tetragonal Ba2Fe2OSe2H2 (space group I4/mmm) was studied in HSE06, where its net magnetic moment μ equals 0.89 μB/atom.
Within r2SCAN, NbAs2 (space group C2/m) (started as C2) is found to have a shortest Nb nearest-neighbor distance of 2.670 Å.
tetragonal MgCdSi2As4 (space group I-4) was studied in MACE-MPA-0 (machine-learned potential), where its mean atomic volume equals 24.4 Å3/atom.
Within PET-MAD-S 1.6 (machine-learned potential), rhombohedral Al5Ga3N4As4 (space group R3m) is found to have a Voigt–Reuss–Hill shear modulus of 53.89 GPa, a Young's modulus (Voigt–Reuss–Hill average) of 138.1 GPa, an elastic modulus C11 of 167.9 GPa, an elastic modulus C12 of 58.39 GPa, an elastic modulus C13 of 66.75 GPa and an elastic modulus C33 of 245.5 GPa.
Within PBEsol, tetragonal Nd-Cu-In compound NdCuIn3 (space group I4mm) (remark: doubtful) is found to have an average DOS within approximately ±0.2 eV of the Fermi level of 1.510 states/eV per atom.
triclinic Hg2TeS (space group P1) was studied in PBEsol, where its mean atomic volume equals 26.8 Å3/atom.
orthorhombic Ba-Ag-Pd compound BaAg2Pd (space group Cmcm) was studied in SG4, where its average DOS within approximately ±0.2 eV of the Fermi level equals 0.381 states/eV per atom.
Within HSE06, wolframite-type GaTaO4 (space group P2/c) (-1% biaxial strain in the (010) plane) is found to have a calculated Eg of 5.24 eV. Experiment gives unstrained GaTaO4 (P2/c) a band gap of 4.61 eV (powder, diffuse reflectance).
Within r2SCAN, Hf3Si5C8 (space group P3m1) is found to have a calculated Eg of 1.45 eV.
Within r2SCAN, triclinic InB4AsPSb3 (space group P1) is found to have a density of 5.765 g/cm3, an avg. NN distance rNN of 2.196 Å, a unit-cell edge length a of 3.615 Å, a b-axis lattice constant of 6.317 Å, a lattice constant c of 8.652 Å and an average distance from the B site to its 4 nearest neighbors of 2.205 Å.
cubic Dy-Ag-Cu compound DyAgCu4 (space group F-43m) ((111) biaxial strain, ε = +1%) was studied in PBEsol (remark: doubtful: the reference from which the result counts may be unsound), where its elastic strain energy equals -18.82 meV atom⁻¹.
Within HISS, hexagonal SrNiO3 (+3% uniaxial deformation along [1-100], cell otherwise fixed) (remark: doubtful) is found to have an electron effective mass of 1.35 m_e.
Within HSEsol, trigonal Ta3TiC2Pb2 (space group P3m1) is found to have a lowest zone-center optical phonon frequency (negative if imaginary) of 52.81 cm^-1.
Sc4SiSe2S (space group Fmmm) was studied in PBEsol, where its average DOS within approximately ±0.4 eV of the Fermi level equals 0.384 states/eV per atom.
monoclinic Li-Mg-Ir-Zn compound Li3MgIr4Zn4 (space group Cm) was studied in r2SCAN+D3(BJ)-ATM+SOC, where its average DOS within approximately ±0.4 eV of the Fermi level equals 0.547 states/eV per atom.
Within mBJ, cubic perovskite AgNiF3 is found to have an electron effective mass of 0.60 m_e.
Within r2SCAN, Ag2MnTeO6 (space group R3) is found to have an electron effective mass of 0.49 m_e.
In3AlSn4 (space group Cmmm) was studied in AM05, where its calculated Eg equals 0.00 eV.
rhombohedral GdYP2 (gadolinium yttrium phosphide) (space group R-3m) was studied in PET-OMat-S (machine-learned potential), where its elastic modulus C44 equals 65.51 GPa, its Poisson's ratio (Voigt–Reuss–Hill average) equals 0.234, its vL (polycrystal) equals 5.176 km/s, its polycrystalline shear wave velocity equals 3.049 km/s and its Debye temperature from elastic constants equals 352.6 K.
Within PBEsol, orthorhombic AuNa2AsS4 (space group Pmn2_1) (at the lattice parameters of AgNa2AsS4) is found to have a directionally averaged hole effective mass (harmonic mean) of 1.157 m_e.
Within PBEsol, tetragonal Sr-Zn compound SrZn6 (space group P4/mmm) is found to have an average DOS within approximately ±0.2 eV of the Fermi level of 0.489 states/eV per atom.
monoclinic HfZr2S6 (hafnium zirconium sulfide) (space group C2/m) was studied in r2SCAN+D3(BJ), where its mean atomic volume equals 22.5 Å3/atom.
Within LDA, orthorhombic InGa5P6 (indium gallium phosphide) (space group Pmm2) ([100], [010] shear strain component = +1.5%) (remark: doubtful) is found to have an electron effective mass of 0.09 m_e.
Within r2SCAN, Ag2GeS3 (space group Cmc21) (+2.4% biaxial strain in the (100) plane, other dimensions held) is found to have an electron effective mass of 0.16 m_e.